Computed values

## chalcopyrite zinc silicon arsenide
DFT-r2SCAN results
density: 4.71 g/cm³
energy above competing phases: -106 meV/atom
cohesive energy: 3.25 eV/atom
measured: density 4.7 g/cm³ (chalcopyrite)

## rock-salt cobalt monoxide (Fm-3m, #225)
DFT-r2SCAN results
volume: 9.5 Å³/atom
measured: volume 9.71 Å³/atom (diffraction)

## Nb2Co3Ge (P63/mmc)
DFT-PBEsol results
shear modulus: 113 GPa
Young's modulus: 292 GPa

## titanium zinc antimonide Ti6ZnSb (Pm-3, #200), (201)-oriented surface
DFT-PBEsol results
work function: 4.00 eV

## niobium copper silicide Nb5Cu4Si4 (I4/m, #87)
DFT-r2SCAN results
energy of the cheapest swap of two unlike atoms: 2.05 eV

## AgCd8Sb15 (C2), (120) surface
r2SCAN+rVV10 results
surface energy: 0.47 J/m2

## lead bismuth selenide Pb7Bi4Se13 (C2/m, #12)
DFT-r2SCAN results
bulk modulus: 37 GPa

## RbScO2 (P63/mmc)
DFT-HSE06 results
calculated band gap: 5.09 eV

## PtSe (P42/mmc)
r2SCANh results
volume: 21.5 Å³/atom

## HfZn8Si7Sb16 (I-4), (101) surface
DFT-r2SCAN results
remark: may be polar
surface energy: 0.64 J/m2

## chalcopyrite CuS2Tl
HSE06 with spin-orbit coupling results
narrowing of HSE06's band gap by spin-orbit coupling: 0.00 eV

## copper telluride Cu3Te2 (P4mm, #99)
DFT-r2SCAN results
shear modulus: 25 GPa
Young's modulus: 66 GPa

## lutetium bismuth oxide LuBiO4 (P2/c, #13)
DFT-HSE06 results
calculated least direct gap: 2.06 eV

## copper zinc indium sulfide Cu2ZnIn2S5 (Cm, #8)
DFT-HSE06 results
formation energy: -0.69 eV/atom

## Na-Sr-Ga compound NaSr2Ga7 (C222, #21)
DFT-r2SCAN results
shear modulus: 28 GPa
Young's modulus: 71 GPa

## RbInO2 (R-3m)
r2SCAN+rVV10 results
net magnetic moment: 0.00 μB/atom